DFT results

cubic Na3AgO [Pm-3m, No. 221] was studied in LDA, where its lowest optical phonon at the zone centre (negative if imaginary) equals 89.69 cm⁻¹.

Within PBEsol, tetragonal PbTiO2Se [P4mm, No. 99] (remark: doubtful) is found to have an electron effective mass of 0.82 electron masses.

monoclinic ordered Nb0.5Ta0.5Al3 [C2/m, No. 12] (-2% biaxial strain in the (001) plane) was studied in PBE, where its lattice constant a equals 9.239 Å, its lattice constant b equals 3.779 Å, its lattice constant c equals 7.769 Å, its density equals 5.819 g/cm³, its mean distance to the nearest neighbour equals 2.706 Å and its shortest distance from Al to its first shell of neighbours equals 2.702 Å.

rocksalt InN was studied in LDA, where its volume equals 12 Å³ per atom. Experimentally, InN (P63mc) has a volume of 15.39 Å³/atom (diffraction).